Simulation summary

Formula	Space group	Method	Cell volume per atom [Å3/atom]	expt.
U3ScSb5	P63/mcm	r²SCAN+rVV10	25.9	volume = 25.30 Å³/atom (293 K, diffraction)